[HSE06 hybrid DFT] ordered Mg₀.₂Zn₀.₈S₀.₂Se₀.₈ (R3m), at 4.5 GPa: theoretical lowest direct band-gap energy E_dir = 2.829 eV
[evGW@r2SCAN] hexagonal chromium disilicide: theoretical lowest direct band-gap energy E_dir = 0.839 eV [measured: smallest direct gap = 0.67 eV (optical absorption)]
[OFR2] strontium dioxide (Cmcm), +2% biaxial strain in the (001) plane: theoretical lowest direct band-gap energy E_dir = 2.713 eV
[PBEsol+D3(BJ)] antiperovskite Mg₃NSb, at 2 GPa: theoretical lowest direct band-gap energy E_dir = 0.914 eV [measured: Mg3NSb (Pm-3m): smallest direct gap = 1.3 eV (film, 295 K, optical absorption onset)]